Task: estimate the GGA-PBEsol result for ordered Cd2As0.5P0.5At [I-4].
Answer: ΔE_f -0.26 eV per atom

Q: What does vdW-DF2 give for Mg3PCl3 [Pm]?
A: The V/N is 28.1 Å3/atom.

Task: estimate the GGA-PBEsol result for ZnCo3Ca2 [R-3m].
Answer: ΔE_f 0.04 eV per atom

Task: estimate the HSEsol result for IrZnIn2 [P63/mmc].
Answer: calculated bandgap energy 0.00 eV

Task: estimate the HSE result for B2NAs [P-4m2] (+0.8% uniaxial strain along [001]).
Answer: calculated smallest direct gap 0.690 eV, total energy per atom referenced to zero strain 0.765 meV/atom and applied uniaxial stress (σ > 0 for tension) 3.444 GPa

Q: What does GGA-PBEsol give for Si [Ia-3] (-1% biaxial strain in the (001) plane) (remark: without LO-TO splitting)?
A: The highest phonon wavenumber at q = 0 (without LO–TO splitting) is 472 1/cm.
Measurements on unstrained Si (diamond cubic, Fd-3m) find a highest zone-centre phonon of 520 cm⁻¹ (single crystal, micro-Raman).

Task: estimate the GGA-PBEsol result for W2TaSi6 [C222].
Answer: Debye characteristic temperature from elastic data 563.7 K

Task: estimate the PET-OMAD-S (machine-learned potential) result for W5Ta3 [I-4m2].
Answer: elastic tensor component C44 88.50 GPa, Hill-averaged Poisson ratio 0.346, isotropic aggregate V_P 4.418 km s⁻¹, v_t (polycrystal) 2.144 km s⁻¹ and Debye characteristic temperature from elastic data 282.8 K

Task: estimate the LDA result for AlGa2Mn3 [Cmmm] (+1.5% shear strain between [010] and [001]).
Answer: magnetic moment 1.20 μB/atom

Q: What does HSE give for Rb4AuI2Cl [P2/m]?
A: The calculated smallest direct gap is 4.078 eV.

Task: estimate the HSE result for Nb2Sn [Cmmm] (on the lattice of Hf2Sn).
Answer: electronic density of states near the Fermi level (within about 0.2 eV) 0.464 states/eV per atom

Task: estimate the HSE result for bismuth selenide [P-421c].
Answer: calculated smallest direct gap 1.454 eV
Measurements on Bi2Se3 (rhombohedral tetradymite, R-3m) find a band gap of 0.22 eV (10 K, luminescence).

Task: estimate the r2SCAN-L result for ZrTiNb2Si2 [P4mm].
Answer: ΔE_f -0.61 eV per atom

Task: estimate the GGA-PBEsol result for BiSbIn2O6 [Pmn21] (+1% uniaxial strain along [001]).
Answer: static k value 55.5

Task: estimate the mBEEF result for MnHf2N [Cmcm].
Answer: calculated bandgap energy 0.00 eV

Task: estimate the HSE06+D3(BJ) result for VReS3Se [P3m1] (remark: doubtful: a missing or small moment may come from starting with too little spin, or none).
Answer: wavenumber of the lowest-lying optical phonon at the Brillouin zone centre (negative if imaginary) 51.62 1/cm

Task: estimate the r²SCAN result for MnCaF6 [R-3m].
Answer: wavenumber of the lowest-lying optical phonon at the Brillouin zone centre (negative if imaginary) -55.51 1/cm

Q: What does PBEsol+DMFT give for MoHfSi [Ima2]?
A: The highest long-lived on-site d-electron moment in the paramagnetic (PM) phase is 0.119 μ_B, the highest instantaneous on-site magnetic moment of the d electrons is 1.762 μ_B and the quasi-particle mass in units of the bare band mass is 1.089.

Q: What does LDA give for chalcopyrite magnesium silicon phosphide [I-42d]?
A: The ΔE_f is -0.43 eV per atom.

Q: What does r2SCAN+D3(BJ)-ATM give for tetragonal zircon bismuth vanadate [I41/amd]?
A: The ΔE_f is -2.13 eV per atom.

Task: estimate the N12 result for SrMg2PtSn [Fmm2].
Answer: V/N 24.0 Å3/atom

Q: What does r²SCAN give for Pd2Fe3 [I4/mmm]?
A: The calculated bandgap energy is 0.00 eV.

Task: estimate the r²SCAN result for AlB2As3 [I-4m2] (at 7.5 GPa).
Answer: calculated smallest direct gap 0.865 eV

Q: What does GGA-PBEsol give for Cu2AgPt [P2/m]?
A: The Hill-averaged Poisson ratio is 0.355, the isotropic aggregate V_P is 4.452 km s⁻¹, the v_t (polycrystal) is 2.110 km s⁻¹ and the Debye characteristic temperature from elastic data is 294.9 K.